{"compound": "Lu2Sc2S4BrCl3", "space_group": "Fmm2", "method": "rVV10", "volume [Å³/atom]": 25.1}
{"compound": "Mg3Ir2PtIn3", "space_group": "P-62m", "method": "r2SCAN", "volume [Å³/atom]": 17.7}
{"compound": "WAlSe4", "space_group": "Cmmm", "method": "r2SCAN-L", "volume [Å³/atom]": 22.6}
{"compound": "wurtzite MgSe", "system": "(10-10) in-plane biaxial strain of -1.5%", "method": "PBEsol+D3(BJ)+SOC", "volume [Å³/atom]": 25.0}
{"compound": "Nb4Ni", "space_group": "Fmmm, No. 69", "method": "HSE06", "volume [Å³/atom]": 16.3}
{"compound": "PdB", "space_group": "Cmcm", "method": "LDA", "volume [Å³/atom]": 10.0}
{"compound": "Li2PbI4", "space_group": "C2/m, No. 12", "method": "PBEsol", "volume [Å³/atom]": 36.1}
{"compound": "BAl6Sb6As", "space_group": "R3m", "method": "PET-OMAD-S (machine-learned potential)", "volume [Å³/atom]": 26.6}
{"compound": "Sb6S3Se2Te4", "space_group": "Cm, No. 8", "method": "optB88-vdW", "volume [Å³/atom]": 30.6}
{"compound": "CdSnO3", "space_group": "P2_1/m, No. 11", "method": "MACE-MPA-0 (machine-learned potential)", "volume [Å³/atom]": 15.6}
{"compound": "WSi5C6", "space_group": "P3m1, No. 156", "method": "GFN1-xTB (tight binding)", "volume [Å³/atom]": 11.7}
{"compound": "MgYAu2Zn2", "space_group": "P-3m1, No. 164", "method": "AM05", "volume [Å³/atom]": 18.4}
{"compound": "double perovskite Cs2NaInBr6", "method": "LDA", "volume [Å³/atom]": 31.7}
{"compound": "NaGaVO4", "space_group": "I-4, No. 82", "method": "HSE06", "volume [Å³/atom]": 15.2}
{"compound": "BaSrBeAs2", "space_group": "Cm, No. 8", "method": "HSEsol", "volume [Å³/atom]": 27.9}
{"compound": "RbNaMg2Bi2", "space_group": "P4mm, No. 99", "method": "PET-OMat-S (machine-learned potential)", "volume [Å³/atom]": 35.5}
{"compound": "TaTiC", "space_group": "Cm, No. 8", "method": "PBEsol", "volume [Å³/atom]": 13.2}
{"compound": "Sc3Zn", "space_group": "I4/mmm, No. 139", "method": "OFR2", "volume [Å³/atom]": 20.9}
{"compound": "face-centered cubic Pd", "method": "HSE06", "volume [Å³/atom]": 14.9, "experimental value": "volume 14.71 Å³/atom (diffraction)"}
{"compound": "NbW", "space_group": "Pmm2, No. 25", "method": "PBEsol", "volume [Å³/atom]": 16.8}
{"compound": "Sr2ZnSi3", "space_group": "Cm, No. 8", "method": "r2SCAN", "volume [Å³/atom]": 22.6}
{"compound": "Ga3AlNAs3", "space_group": "Pmm2, No. 25", "method": "LDA", "volume [Å³/atom]": 18.6}
{"compound": "LiCa2SbO", "space_group": "P4/mmm", "method": "rMS-RPBEl", "volume [Å³/atom]": 20.7}
{"compound": "VCu3", "space_group": "Pm-3m", "method": "optB88-vdW", "volume [Å³/atom]": 12.8}
{"compound": "LiGeNO", "space_group": "Pmmn, No. 59", "method": "HSE06", "volume [Å³/atom]": 8.6}
{"compound": "Ti4VCo", "space_group": "P4/mmm, No. 123", "method": "PET-OMat-S (machine-learned potential)", "volume [Å³/atom]": 15.1}
{"compound": "CaTe", "space_group": "P6_3/mmc, No. 194", "system": "ε_[1-100] = +1.5%, uniaxial", "method": "PBEsol", "volume [Å³/atom]": 31.8, "experimental value": "unstrained CaTe (Fm-3m): volume 31.93 Å³/atom (diffraction)"}
{"compound": "BaAlGaPo4", "space_group": "I222, No. 23", "method": "PBEsol", "volume [Å³/atom]": 36.1}
{"compound": "HfPt2", "space_group": "Cmcm, No. 63", "method": "r2SCAN+SOC", "volume [Å³/atom]": 17.0}
{"compound": "PdAg5", "space_group": "P2/m, No. 10", "method": "PBEsol", "volume [Å³/atom]": 16.2}
{"compound": "CaAgCuSi2", "space_group": "I-4m2, No. 119", "system": "P = 6 GPa", "method": "PBEsol", "volume [Å³/atom]": 16.2}
{"compound": "W2Al", "space_group": "I4/mcm, No. 140", "method": "PET-OMat-S (machine-learned potential)", "volume [Å³/atom]": 15.6}